Calculated properties

In3BP4 (Amm2) was studied in PBEsol, where its ΔE_f equals 0.01 eV/atom. TaCuGaAl (Pmmm) was studied in PBEsol, where its lowest zone-centre optic mode frequency (negative when imaginary) equals 119.7 cm⁻¹, its λ equals 0.166 and its mean free path of electrons at room temperature equals 21.20 nm. Within SG4, rhombohedral F6PbPd (No. 148) (+2% biaxial strain in the (0001) plane, other dimensions held) is found to have an average high-frequency dielectric constant of 3.766 and a directionally averaged long-wavelength refractive index of 1.941. Within LDA, monoclinic CdMg4Se6Zn (No. 12) (remark: doubtful) is found to have an average electron effective mass of 0.24 m₀. Within PBEsol, monoclinic AsGa2In2NPSb (No. 6) is found to have a volume per atom of 22.4 Å³ per atom. Within LDA, monoclinic CdInLiSe3 (No. 8) (-1.2% biaxial strain in the (001) plane) is found to have a strain energy per atom of 1.345 meV atom⁻¹ and a mean in-plane stress (negative in compression) of -0.668 GPa. cubic CaIn2O4 (No. 227) was studied in PET-MAD-S 1.6 (machine-learned potential), where its compression modulus equals 135 GPa. Within ωB97X, tetragonal CaPbTe2 (No. 123) is found to have a calculated minimum direct band gap of 5.120 eV. Within r2SCAN, trigonal AlB2P3 (No. 156) (+1.5% uniaxial strain along [0001]) is found to have a lowest zone-centre optic mode frequency (negative when imaginary) of 127.4 cm⁻¹. rhombohedral Bi (-1.5% uniaxial strain along [1-100]) was studied in HSE06 (remark: without LO-TO splitting), where its highest-frequency Γ mode without LO–TO splitting equals 119 cm⁻¹. As measured, unstrained Bi (rhombohedral (A7), R-3m) has a highest zone-centre phonon of 98 cm⁻¹ (Raman). Within r2SCAN-L, CaV2Ga4 (I4/mmm) is found to have a calculated VBM–CBM gap of 0.00 eV. Within r2SCAN, monoclinic GeLi2MgS2Se2 (No. 5) is found to have a calculated minimum direct band gap of 2.573 eV. monoclinic Ba4Cd2PSb3 (No. 8) was studied in HSE06, where its calculated minimum direct band gap equals 1.152 eV and its hole eff. mass (directional harmonic avg.) equals 0.368 m₀. trigonal Cu2Mg3 (No. 164) (on the lattice of Mg3Zn2) was studied in HSEsol+SOC, where its density of states within about 0.2 eV of the Fermi energy equals 0.438 states/eV per atom. Within r2SCAN, V5Au (Cmmm) is found to have a volume per atom of 13.8 Å³ per atom. Within PBEsol, rhombohedral LuRbTe2 (No. 166) is found to have an elastic constant C13 of 19.29 GPa, an elastic constant C33 of 54.36 GPa, an elastic constant C44 of 20.99 GPa, a ν (Hill average) of 0.247, a longitudinal sound velocity v_l (polycrystalline) of 3.022 km/s and a transverse acoustic velocity v_T in polycrystalline form of 1.752 km/s. orthorhombic Cd2Mg2SSe3 (No. 38) was studied in r2SCAN, where its volume per atom equals 26.6 Å³ per atom. Within HSE06, tetragonal AuCuSe4SiZn (No. 82) is found to have a calculated minimum direct band gap of 1.425 eV and a hole eff. mass (directional harmonic avg.) of 0.291 m₀. Within PBEsol+U, baddeleyite-type O2Ti is found to have a calculated VBM–CBM gap of 2.63 eV. Experimentally, O2Ti (phase not stated) has a band gap of 3.0 eV (bulk). Within r2SCAN, tetragonal Pb3Se4Zn (No. 123) is found to have a crystallographic density D_x of 7.602 g/cm^3, an average nearest-neighbor distance ⟨d_NN⟩ of 2.775 angstrom, a unit-cell parameter a of 4.294 angstrom, a cell parameter along the c axis of 11.88 angstrom and a Zn-site bond length averaged over the 6 nearest neighbours of 2.880 angstrom. Within PBEsol, fluorite-type Ga2Pt (No. 225) (+2% uniaxial strain along [001], other dimensions held) is found to have a density of states within about 0.2 eV of the Fermi energy of 0.394 states/eV per atom, a mean carrier speed at the Fermi energy of 10.21 10⁵ m/s, a polarization-averaged intraband plasma energy of 8.172 eV, a basal-plane Drude plasma energy ħω_p of 8.072 eV, a c-axis unscreened plasma energy of 8.369 eV and a ⟨ρλ⟩ (orientational average) of 8.148 10⁻¹⁶ Ω m². monoclinic Ge2HfO8Zr (No. 8) was studied in PBEsol, where its transverse acoustic velocity v_T in polycrystalline form equals 3.137 km/s and its Debye temperature from elastic constants equals 455.5 K. Within PBEsol, cubic Ba2MgSr (No. 216) is found to have a ΔE_f of 0.03 eV/atom. tetragonal CuGaNi2 (No. 119) (on the lattice of Ni2CuAl) was studied in BEEF-vdW, where its net magnetic moment μ equals 0.00 Bohr magnetons per atom.